DFT results

HfSiO4 [P-6m2] by PBEsol => total (electronic + ionic) dielectric constant 3.9; vs measured: HfSiO4 (I41/amd): static permittivity 9.71 (powder, LCR meter at 1 MHz)
Hf4CN3 [R-3m], uniaxial [0001] strain of +3% by PBEsol => mean transverse strain ε_trans -0.776 %
magnetite (Fe3O4) [Fd-3m], +1.6% biaxial strain in the (001) plane by PBEsol => crystal density 5.361 g/cm^3, mean NN distance 1.908 Å, shortest O–X distance (X in the first shell) 1.866 Å, maximum first-shell O–neighbour separation r_max 2.054 Å, lattice strain Δd/d_0 of the (001) planes -1.926 %; vs measured: unstrained Fe3O4 (inverse spinel, Fd-3m): density 5.2 g/cm³
ordered W0.5Mo0.5S0.75Se1.25 [Pm] by PBE+D3(BJ) => lattice parameter a 5.586 Å, lattice constant b 3.229 Å, c 12.56 Å, crystal density 7.701 g/cm^3, mean NN distance 2.455 Å, β angle of the conventional unit cell 90.39 °
HfGeO4 [Cmmm], -2.4% biaxial strain parallel to (010) by GW (G0W0 from LDA) => computed E_gap 4.02 eV
ZnTa2O6 [P42/mnm], -1.6% uniaxial strain along [110] by PBE => lattice parameter a 4.759 Å, c 9.323 Å, crystal density 8.230 g/cm^3, mean NN distance 2.006 Å, shortest O–X distance (X in the first shell) 1.984 Å, maximum first-shell O–neighbour separation r_max 2.175 Å
CeCu2Ge2 [I4/mmm] by PBEsol => computed E_gap 0.00 eV; vs measured: band gap 0 eV (a metal, no gap)
Zr3N4 [I-43d] by HSE06@PBE => computed E_gap 2.74 eV; vs measured: Zr3N4 (phase not stated): band gap 2.2 eV (approximate value)
ordered ZrGe0.5Si0.5O4 [P-4m2] by AM05 => cell volume per atom 24.7 Å3/atom
cubic AlN [F-43m] by optB86b-vdW => cell volume per atom 10.6 Å3/atom; vs measured: AlN (P63mc): volume 10.43 Å³/atom (diffraction)
B2PN [P-4m2] by GW (G0W0 from PBE) => computed minimum direct band gap 1.266 eV
PtNi3Si4 [Pmc21], -3% biaxial strain parallel to (001) by PBE => density of states within about 0.4 eV of the Fermi energy 0.283 states/eV per atom, mean biaxial stress (tension positive) -8.946 GPa
HfSTe, sheet by HSE06@PBE => computed E_gap 0.66 eV
ordered In0.5Al0.5Bi [R3m], -0.8% biaxial strain parallel to (0001) by PBEsol => cell volume per atom 34.4 Å3/atom
Cs5AgSe3 [P-62m] by PBE => cell volume per atom 47.8 Å3/atom
monoclinic InSe by PBEsol+D3 => cell volume per atom 25.1 Å3/atom